DFT results

We ran PBEsol on the neutral V_{Cu} defect (site 1 of 2) in Cu₂In₂SiS₆ [Cc] (periodic cell with 44 atoms) (remark: doubtful) and found that its net spin moment of the cell is 0.212 μB and its largest spin moment on one atom is 0.029 μB.

We ran PBEsol on LaPtAuSi₂ [P4/nmm] (remark: without LO-TO splitting) and found that its top optical phonon is 357 cm⁻¹.

When the neutral V_{Cu} defect in La₂PdCuGe₂ [P-6m2] (periodic cell with 24 atoms) is calculated with r2SCAN+SOC, the density of states within about 0.4 eV of the Fermi level is 0.558 states/eV per atom.

When a (100) film of YZrGe (about 8 Å thick (on the ordered crystal's own axes), with Dy for the outermost Y) is calculated with PBEsol, the work function is 3.39 eV.

We ran SevenNet-l3i5 (machine-learned potential) on the neutral Si_{Pd} defect in CaPd₂SiP [I4mm] (relative to the pure elements, supercell of 25 atoms) and found that its defect formation energy is 1.51 eV.

When the Cl_{S} defect (site 1 of 6) in TaMoS₃Te [Pm] (site fraction 1/12) is calculated with vdW-DF3-opt2, the density of states within about 0.4 eV of the Fermi level is 0.473 states/eV per atom.

When the Ir₄InSe₈ (001) surface [F-43m] (slab thickness = 10.6 Å) is calculated with HSE06, the density of states within about 0.2 eV of the Fermi level is 0.457 states/eV per atom.

When the MgIn₂Ga (110) surface [I-4m2] (slab thickness = 8.8 Å) is calculated with r2SCAN, the work function is 4.11 eV.

We ran r2SCAN on Sc substituting for Sr in cubic perovskite SrFeO3 [Pm-3m] (1 in 7) and found that its density of states within about 0.4 eV of the Fermi level is 0.191 states/eV per atom, its spin polarisation near the Fermi level is 2.04 %, its net spin moment of the cell is 28.02 μB and its largest spin moment on one atom is 3.409 μB.

We ran r2SCAN on the As_{N} defect (site 2 of 6) in TaW₄MoN₆ [P3m1] (site fraction 1/24) and found that its density of states within about 0.4 eV of the Fermi level is 0.528 states/eV per atom.

We ran r2SCAN on β-copper pyrovanadate (remark: not the ground state) and found that its elastic Debye temperature is 395.1 K.

When the Zr₃Fe₂Rh (110) surface [P4/mmm] (slab thickness = 9.0 Å) is calculated with HSE06, the density of states within about 0.2 eV of the Fermi level is 0.454 states/eV per atom, the spin polarisation near the Fermi level is 4.05 % and the largest spin moment on one atom is 2.779 μB.

We ran WC on V4AgGaC2 [P-6m2] and found that its density of states within about 0.2 eV of the Fermi level is 0.525 states/eV per atom.

We ran SevenNet-0 (machine-learned potential) on GdNiAl [P-62m] and found that its volume is 18.6 Å³ per atom.

When the (001) surface of Nb2B3 [Cmcm] (4.7 Å film) is calculated with r2SCAN, the mean distance to the nearest neighbour is 2.018 Å, the distance between the film's outermost nuclei is 3.072 Å and the shortest distance between two atoms is 1.758 Å.

We ran PBEsol on ordered Rb₀.₅K₀.₅Cl₂ [P-1] (remark: doubtful) and found that its mean electron mass is 1.28 electron masses.

When the V₂Pt₃ (110) surface [I4/mmm] (slab thickness = 5.7 Å) is calculated with PBEsol, the surface energy is 2.81 J/m².

We ran HSE06 on the Ti₂N₂O (010) surface [Cmc2₁] (slab thickness = 6.0 Å) and found that its ionization potential is 5.57 eV.

When vanadium incorporated on the Nb sublattice (6-fold site) in Ba₅Nb₄O₁₅ [P-3m1] (site fraction 1/4) is calculated with revM11, the theoretical widest gap near the Fermi level is 8.852 eV and the theoretical gap between filled and empty levels is 8.852 eV. As measured, undoped Ba5Nb4O15 (P-3m1) has a band gap of 3.59 eV (powder, UV-vis diffuse reflectance).

We ran HSE12 on Ag2InGaTe4 [I-42m] and found that its theoretical widest gap near the Fermi level is 1.050 eV and its theoretical gap between filled and empty levels is 1.050 eV. When AgGa0.5In0.5Te2 (alloy, I-42d) is measured, the band gap is 1.16 eV (film, 295 K, optical absorption edge).

When the O_{N} defect (next to 4 Ge) in HfGe₅N₈ [R-3m] (site fraction 1/16) is calculated with r2SCAN, the substitution energy is -1.41 eV.

We ran SevenNet-0 (machine-learned potential) on Mn2Fe3Pd3Ni2 [P4mm] (remark: not the ground state; doubtful: it relaxed to a cell whose proportions differ from the given one's by over 8%) and found that its bulk modulus is 135 GPa.

When a (110) slab of RuPtNi₂Al₂ (thickness ≈ 8 Å) is calculated with r2SCAN, the density of states within about 0.2 eV of the Fermi level is 0.698 states/eV per atom.

When the Y₅PtTe₄ (110) surface [I4/mmm] (slab thickness = 6.0 Å) is calculated with BEEF-vdW, the density of states within about 0.2 eV of the Fermi level is 0.869 states/eV per atom.

We ran HSE06 on the (101) surface of Hf4NiAl [P4/mcc] (4.1 Å film) (remark: doubtful: it includes the strain energy of another functional's geometry) and found that its surface energy is 1.88 J/m².

We ran CAM-B3LYP on the Si_{As} defect in Tl₂CuAsO₄ [P2₁] (site fraction 1/4) and found that its theoretical widest gap near the Fermi level is 5.104 eV, its theoretical gap between filled and empty levels is 5.104 eV, its net spin moment of the cell is 1 μB and its largest spin moment on one atom is 0.494 μB.

When the Ni_{Mn} defect in manganese aluminum [P4/mmm] (dopant: Ni, 12.5%) is calculated with PBEsol, the lattice constant a is 2.757 Å, the lattice constant c is 3.303 Å, the mean distance from the doped site to its 12 nearest neighbours is 2.623 Å and the change in volume per atom is -1.682 %.

We ran r2SCAN on a (110) slab of LaYAgCu (thickness ≈ 8 Å) and found that its work function is 3.04 eV.

When Ca₂RhF₈ [C2/m] is calculated with r2SCAN+D3(BJ), the net moment is 0.09 μB per atom.

We ran PBEsol on a (001) slab of WPd₄ (thickness ~8 Å, Pt replacing the outermost Pd atoms) and found that its work function is 5.41 eV.

We ran r2SCAN on Co substituting for Ni in MoNiCu2 [P4mm] (1 in 8) and found that its density of states within about 0.4 eV of the Fermi level is 0.626 states/eV per atom, its spin polarisation near the Fermi level is -4.27 %, its net spin moment of the cell is 2.033 μB and its largest spin moment on one atom is 1.651 μB.

When AlB₇N₄P₄ [Cm] is calculated with rVV10, the volume is 11.2 Å³ per atom.